According to GGA-PBE, In (No. 194) has a mean atomic volume of 28 Å3/atom. When In (I4/mmm) is measured, the volume is 26.14 Å³/atom (diffraction).

At the PBE+D3(BJ) level, ordered InSb0.5As0.5 (No. 115) shows a mean atomic volume of 32 Å3/atom.

At the LDA level, ordered AlP0.5As0.5 (No. 156) shows a mean atomic volume of 21 Å3/atom.

At the MACE-MPA-0 (machine-learned potential) level, AgThPO (No. 129) shows a mean atomic volume of 17 Å3/atom.

According to GGA-PBE, SnHgNb6 (No. 200) has a mean atomic volume of 19 Å3/atom.

According to GGA-PBEsol, InNi2Ti2 (No. 136) has a mean atomic volume of 14 Å3/atom.

At the GGA-PBE level, ordered Hf0.5Zr2.5N2 (No. 6) shows a mean atomic volume of 15 Å3/atom.

At the SevenNet-l3i5+D3(BJ) (machine-learned potential) level, PtSnS2Se2 (No. 6) shows a mean atomic volume of 21 Å3/atom.